First-principles data

Task: estimate the CHGNet 0.3.0 (machine-learned potential) result for BN in F-43m (+1.2% uniaxial strain along [111]).
Answer: average volume per atom 6.0 Å3/atom
Measurements on unstrained BN (F-43m) find a volume of 5.91 Å³/atom (diffraction).

Task: estimate the DFT-PBEsol result for orthorhombic B4PAsSb2 in Pmm2, No. 25 (remark: without LO-TO splitting).
Answer: maximum zone-center phonon frequency (no LO-TO splitting) 699 cm⁻¹

Task: estimate the EAM (force field) result for NiAg4Cu2 in I4/mmm.
Answer: c44 54.04 GPa, ν_H 0.389, longitudinal wave speed c_L in a polycrystal 4.031 km s⁻¹, polycrystalline shear wave velocity 1.717 km s⁻¹ and Debye temperature from elastic constants 227.2 K

Q: What does DFT-PBEsol give for tetragonal Ti4CN2 in I-4m2, No. 119?
A: The c33 is 474.2 GPa, the c44 is 127.9 GPa, the ν_H is 0.275, the longitudinal wave speed c_L in a polycrystal is 8.971 km s⁻¹, the polycrystalline shear wave velocity is 4.996 km s⁻¹ and the Debye temperature from elastic constants is 749.9 K.

Q: What does DFT-HSE06 give for LaAgAs in P63/mmc (remark: without LO-TO splitting)?
A: The maximum zone-center phonon frequency (no LO-TO splitting) is 206 cm⁻¹.

Task: estimate the DFT-r2SCAN result for monoclinic ordered In0.2Al0.8P in Cm, No. 8.
Answer: average ε_∞ 7.730 and orientationally averaged refractive index in the long-wavelength limit 2.780

Task: estimate the DFT-PBEsol result for trigonal Si11C in P3m1, No. 156.
Answer: average volume per atom 18.4 Å3/atom

Task: estimate the DFT-r2SCAN result for tetragonal LiSr2NSe in P4/mmm, No. 123.
Answer: crystallographic density D_x 4.199 g/cm^3, average nearest-neighbour interatomic distance 2.504 Å, unit-cell edge length a 5.185 Å, c lattice constant 4.047 Å and mean distance between the selenium site and the 12 closest atoms 3.415 Å

Task: estimate the DFT (LDA) result for cubic Mn2CoGe in F-43m, No. 216 ((001) plane strained biaxially by -3%).
Answer: average volume per atom 10.8 Å3/atom

Q: What does PET-MAD-S 1.6 (machine-learned potential) give for tetragonal ordered Li0.5Na0.5AlS2 in I-4, No. 82?
A: The B_0 is 44 GPa.

Task: estimate the r2SCAN+SOC result for monoclinic Tl2PbI4 in C2/m, No. 12 (remark: doubtful: it includes the strain energy of another functional's geometry).
Answer: formation enthalpy -0.80 eV atom⁻¹

Q: What does SevenNet-0 (machine-learned potential) give for cubic Sr3PbO4 in Pm-3m, No. 221?
A: The average volume per atom is 17.8 Å3/atom.